When Al5Ni3IrRu (space group P-1) (ordered P-1 structure with 67% unlike-atom pairs) is calculated with DFT (PBEsol), the mean atomic volume is 13.4 Å^3/atom.

We ran r2SCAN meta-GGA on Co3MoW2 (space group Pmm2) and found that its mean atomic volume is 13.0 Å^3/atom.

When Pb6SSe4Te (space group P3m1) (biaxial ε∥ = +2.4%, (0001) plane) is calculated with r2SCAN meta-GGA, the mean atomic volume is 30.5 Å^3/atom.

When Ca2SiTe4 (space group P2_1/m) is calculated with DFT (PBEsol), the mean atomic volume is 30.7 Å^3/atom.

We ran DFT (PBEsol) on Pb4CdS5 (space group I4/mmm) (ε_[100] = -2%, uniaxial) and found that its mean atomic volume is 24.5 Å^3/atom.

When W7Ta (space group Immm) is calculated with r2SCAN meta-GGA, the mean atomic volume is 16.1 Å^3/atom.

We ran PET-MAD-S 1.6 (machine-learned potential) on Y3CuSe6 (space group P-1) (+3% uniaxial strain along [001]) and found that its mean atomic volume is 25.6 Å^3/atom.

When Nb4Sc (space group C2/m) is calculated with HSE06 hybrid DFT, the mean atomic volume is 18.7 Å^3/atom.

We ran PET-MAD-S 1.6 (machine-learned potential) on GaHf4GeSi2 (space group P-6m2) and found that its mean atomic volume is 19.7 Å^3/atom.

When Cs2CoSeSF (space group Cm) (+2% uniaxial strain along [11-20]) is calculated with PET-OMat-S+D3(BJ) (machine-learned potential), the mean atomic volume is 23.1 Å^3/atom.

When Sc5RbTe8 (space group C2/m) (ε_[100] = +2%, uniaxial) is calculated with DFT (PBEsol), the mean atomic volume is 30.7 Å^3/atom.

We ran PET-OMat-S (machine-learned potential) on Y2O2Te (space group I4/mmm) (+2% biaxial strain in the (110) plane) and found that its mean atomic volume is 19.9 Å^3/atom.

We ran DFT (PBEsol) on Co2FeGe (space group P4/mmm) (biaxial ε∥ = -0.8%, (001) plane) and found that its mean atomic volume is 11.3 Å^3/atom.

We ran rVV10 on CH3BrClF (space group Pnma) and found that its mean atomic volume is 14.1 Å^3/atom.

When ZnRh4Sc2Ge (space group R-3m) is calculated with HSE06 hybrid DFT, the mean atomic volume is 14.7 Å^3/atom.

When MoPd4 (space group I4/m) is calculated with DFT (PBEsol), the mean atomic volume is 14.5 Å^3/atom.

When La2Rh4PdBi3 (space group P-4m2) is calculated with r2SCAN meta-GGA, the mean atomic volume is 22.1 Å^3/atom.

When Cu2CaSrAs2 (space group P-3m1) (ε_[0001] = +0.75%, uniaxial) is calculated with PET-OMAD-S (machine-learned potential), the mean atomic volume is 20.6 Å^3/atom.

We ran DFT (PBEsol) on ordered Ba0.75Sr0.25O (space group Cmmm) and found that its mean atomic volume is 19.7 Å^3/atom.

When Hg2Zn5S7 (space group I-4m2) (-1% biaxial strain in the (001) plane) is calculated with HSE06 hybrid DFT, the mean atomic volume is 21.4 Å^3/atom.

When Sc4Te3Se (space group Cmmm) (+2.4% uniaxial strain along [100]) is calculated with rVV10, the mean atomic volume is 25.1 Å^3/atom.

When Al3Ni4 (space group I4/mmm) is calculated with r2SCAN meta-GGA, the mean atomic volume is 11.9 Å^3/atom.

When Fe2CaSi2 (space group I4/mmm) (ε_[001] = -1%, uniaxial) is calculated with HSE06 hybrid DFT (remark: doubtful), the mean atomic volume is 15.5 Å^3/atom.

We ran r2SCAN+rVV10 on ZnCu2PdY4 (space group R-3m) and found that its mean atomic volume is 21.1 Å^3/atom.

When VMoF6 (space group I4/mmm) is calculated with DFT (PBEsol), the mean atomic volume is 15.6 Å^3/atom.

When ZnIrMg2O6 (space group R3) is calculated with r2SCAN meta-GGA, the mean atomic volume is 10.4 Å^3/atom.

We ran r2SCAN meta-GGA on Mn5Ga2Pb (space group I-4m2) (remark: not the ground state) and found that its mean atomic volume is 16.4 Å^3/atom.

When rhombohedral perovskite AlLaO3 is calculated with r2SCAN meta-GGA, the mean atomic volume is 10.9 Å^3/atom. As measured, AlLaO3 (R-3c) has a volume of 10.85 Å³/atom (diffraction).

We ran HISS on Al4Cu5Ru (space group P3m1) and found that its mean atomic volume is 13.6 Å^3/atom.

When CdCuNaS2 (space group P3m1) (at 4.5 GPa) is calculated with DFT (PBEsol), the mean atomic volume is 18.1 Å^3/atom.

We ran EAM (force field) on Ta2TiWCo8 (space group P-4m2) (at 2 GPa) and found that its mean atomic volume is 12.9 Å^3/atom.

We ran r2SCAN+D4 on CBr4N2S3 (space group Pna21) (at 2 GPa) and found that its mean atomic volume is 21.3 Å^3/atom.